First-principles data

| Formula | Space group | Case | Method | Remark | Result | lab value |
|---|---|---|---|---|---|---|
| Zn<sub>4</sub>TeSe<sub>2</sub>S | P-42m | - | WC | - | calculated smallest direct gap 0.953 eV | - |
| alpha-Ta | - | at 2 GPa | BLYP | - | DOS within ~0.2 eV of E<sub>F</sub> 1.414 states/eV per atom; mean Fermi velocity ⟨v<sub>F</sub>⟩ 5.779 10⁵ m/s; VRH shear modulus G 51.65 GPa; modulus of elasticity (Hill average) 142.4 GPa; elastic modulus C<sub>11</sub> 261.6 GPa; elastic modulus C<sub>12</sub> 162.0 GPa | Ta (bcc, Im-3m) at ambient pressure: shear modulus 68.6 GPa, Young's modulus 185.7 GPa, C11 261 GPa; Ta (cubic, Im-3m) at ambient pressure: C12 154.46 GPa (single crystal, 298 K) |
| SnZn<sub>2</sub>GeO<sub>6</sub> | R3 | +1.5% uniaxial strain along [0001] | rigid-ion Morse (force field) | - | energy difference ΔE with respect to the unstrained lattice 2.073 meV/atom; axial stress under uniaxial loading (tensile positive) 4.381 GPa | - |
| NbTa<sub>2</sub>VS<sub>8</sub> | Pmmm | -3% biaxial strain in the (001) plane, other dimensions held | RPBE | - | DOS within ~0.4 eV of E<sub>F</sub> 0.524 states/eV per atom; spin polarisation of the electronic states near the Fermi level 13.06 %; maximum spin magnetic moment on a single atom 0.816 μB | - |
| hafnium niobium titanium oxide (HfNbTi2O8) | #6 | - | PBE | - | maximum spin magnetic moment on a single atom 0.280 μB | - |
| TiIrAl2 | I4/mmm | - | SevenNet-0 (machine-learned potential) | doubtful; without LO-TO splitting | highest-frequency Γ mode without LO–TO splitting 293 1/cm | - |
| Hg3S2Se | C2 | -1% biaxial strain in the (001) plane | PBE+D3(BJ) | - | unit cell dimension a 7.207 angstrom; b-axis lattice constant 4.187 angstrom; c-axis lattice parameter 19.32 angstrom; mass per unit volume 8.485 g/cc; average nearest-neighbor distance 2.432 angstrom; distance from sulfur to the closest atom in its first coordination shell 2.398 angstrom | - |
| AlGaO<sub>3</sub> | R-3 | +1.6% biaxial strain in the (0001) plane | PET-MAD-S 1.6+D3(BJ) (machine-learned potential) | - | energy difference ΔE with respect to the unstrained lattice 7.421 meV/atom; average in-plane normal stress (+ tensile, − compressive) 8.105 GPa | - |
| Sn<sub>5</sub>SiGe<sub>6</sub> | P31m | +1.5% shear strain between [1-100] and [11-20] | HSE06 | doubtful: the step to a band edge, which was taken from another method's bands, may not hold here | calculated electronic band gap 0.00 eV | - |
| SrEuSeTe | R3m | -1.5% uniaxial strain along [0001] | MACE-MPA-0 (machine-learned potential) | - | energy difference ΔE with respect to the unstrained lattice 1.162 meV/atom; axial stress under uniaxial loading (tensile positive) -0.731 GPa | - |
| PbSe<sub>2</sub>O<sub>5</sub> | P2<sub>1</sub>/c | - | HSE06@PBE | - | calculated electronic band gap 4.48 eV | - |
| LiO<sub>4</sub>I | I4<sub>1</sub>/a | - | PBE | doubtful | harmonic mean of the directional hole effective masses 7.253 m0 | - |
| YAl4BN6 | #156 | - | GW (G₀W₀@PBE) | - | calculated smallest direct gap 3.827 eV | - |
| rutile GeO<sub>2</sub> | - | +2% uniaxial strain along [100] | PBEsol | - | energy difference ΔE with respect to the unstrained lattice 1.915 meV/atom; axial stress under uniaxial loading (tensile positive) 3.649 GPa | - |
| ReTaB<sub>4</sub> | P-6m2 | - | PBE | - | calculated electronic band gap 0.00 eV | - |
| Pb2RuSnO6 | C2/m | - | PBEsol | - | mass per unit volume 9.402 g/cc; average nearest-neighbor distance 2.110 angstrom; unit cell dimension a 9.767 angstrom; b-axis lattice constant 5.645 angstrom; c-axis lattice parameter 5.748 angstrom; lattice angle β of the conventional cell 125.5 degrees | - |
| CuInC2O6 | R-3 | +1.5% biaxial strain in the (0001) plane | PBE | - | unit cell dimension a 4.923 angstrom; c-axis lattice parameter 15.82 angstrom; mass per unit volume 4.476 g/cc; average nearest-neighbor distance 1.492 angstrom; distance from indium to the closest atom in its first coordination shell 2.212 angstrom; longest In bond length in the first coordination shell 2.212 angstrom | - |
| In<sub>2</sub>PAs | P3m1 | - | RPBE | - | atomic volume 29.1 Å³/atom | - |
| Bi<sub>2</sub>CaO<sub>4</sub> | Cmcm | - | CHGNet 0.3.0 (machine-learned potential) | - | energy relative to the R3m phase 25.43 meV/atom | - |
| Al<sub>2</sub>PAs | Ima2 | - | revPBE | doubtful: it includes the strain energy of another functional's geometry | energy per atom referenced to the P-4m2 atomic arrangement 0.787 meV/atom | - |
| SiGe | Pmc2<sub>1</sub> | - | PBE | - | unit cell dimension a 3.969 angstrom; b-axis lattice constant 5.604 angstrom; c-axis lattice parameter 11.92 angstrom; mass per unit volume 3.786 g/cc; average nearest-neighbor distance 2.404 angstrom; shortest Si nearest-neighbor distance 2.375 angstrom | - |
| Cs2Pb2Cl3I3 | Pmm2 | - | PBEsol | doubtful: it includes the strain energy of another functional's geometry | formation energy from the elements -1.48 eV per atom | - |
| cubic Laves phase Fe<sub>2</sub>Sc | - | - | SevenNet-l3i5 (machine-learned potential) | - | atomic volume 14.1 Å³/atom | volume 14.53 Å³/atom (diffraction) |
| FeMnSr<sub>2</sub>O<sub>6</sub> | P4/mmm | - | LDA | - | DOS within ~0.2 eV of E<sub>F</sub> 0.356 states/eV per atom; spin polarisation of the electronic states near the Fermi level 34.92 %; maximum spin magnetic moment on a single atom 2.640 μB | - |